PET-OMAD-S (machine-learned potential) run on cubic zirconium tantalum nitride (Zr3TaN) in Pm-3m finished: polycrystalline longitudinal sound velocity = 5.110 km/s, polycrystalline transverse sound velocity = 2.650 km/s, Debye characteristic temperature from elastic data = 339.5 K
DFT (PBEsol) run on cubic Mg3PBr3 in Pm-3m finished: static εr = 16
DFT (r2SCAN) run on hexagonal titanium hafnium boride (TiHf2B6) in P6/mmm finished: bulk modulus = 260 GPa
DFT (r2SCAN) run on rocksalt zinc sulfide in Fm-3m finished: atomic volume = 16 A^3/atom; vs experiment: ZnS (16-layer polytype, P63mc): volume = 19.78 Å³/atom (diffraction)
DFT (PBEsol) run on tetragonal zinc tin arsenide in P-4m2 finished: lowest optical phonon frequency at Γ (imaginary shown as negative) = 56.78 cm⁻¹, orientation-averaged phonon thermal conductivity at 300 K = 18.55 W/m·K, lattice contribution to the thermal conductivity normal to the c axis at 300 K = 19.13 W/m·K, lattice thermal conductivity in the c direction at 300 K = 17.38 W/m·K, mean phonon thermal conductivity κph at 300 K, excluding phonon-isotope scattering = 19.15 W/m·K; vs experiment: ZnSnAs2 (chalcopyrite, I-42d): thermal conductivity = 15 W/(m K) (300 K)
DFT (LDA) run on rhombohedral ordered W0.5Mo0.5Te2 in R3m finished: atomic volume = 24 A^3/atom
DFT (PBEsol) run on BaMg2P2O8 in R-3 finished: atomic volume = 12 A^3/atom
DFT (r2SCAN) run on trigonal HgPb2STe2 in P-3m1 (remark: doubtful: the gap is so narrow that the bands may be crossed or inverted) finished: calculated lowest direct bandgap = 0.896 eV
DFT (PBEsol) run on In2Ga2Al3N7 in R3m finished: harmonic average of the effective mass of holes over crystal directions = 0.543 m0, isotropic shear modulus μ (Hill approximation) = 85.36 GPa, polycrystalline Young's modulus (Hill) = 219.8 GPa, single-crystal elastic constant C11 = 305.6 GPa, single-crystal elastic constant C12 = 106.8 GPa
DFT (r2SCAN) run on PbZn3S4 in I-42m finished: formation energy = -0.8 eV per atom
PET-OMat-S (machine-learned potential) run on tetragonal intermetallic CaMg2Cd2 in I4/mmm, at the lattice parameters of CaMg2Zn2 (remark: without LO-TO splitting) finished: top zone-centre optical mode = 287 cm⁻¹
DFT (PBEsol) run on CuAu-ordered AgInSe2 in P-4m2 finished: bulk modulus = 54 GPa; vs experiment: AgInSe2 (chalcopyrite, I-42d): bulk modulus = 42 GPa
hybrid DFT (HSE06) run on Cs2MoCl5 in P4/mmm (remark: not the ground state; doubtful: two programs disagree under PBEsol) finished: highest spin magnetic moment among all atomic sites = 2.283 Bohr magnetons
HISS run on HgGa4As4S in R3m finished: atomic volume = 23 A^3/atom
DFT (LDA) run on tetragonal B2NP in P-4m2, P = 4 GPa (remark: without LO-TO splitting) finished: top zone-centre optical mode = 944 cm⁻¹
mTASK run on Ca2FeCo3Si2P2 in C2, +2.4% biaxial strain in the (001) plane, other dimensions held finished: calculated energy band gap = 0.0 eV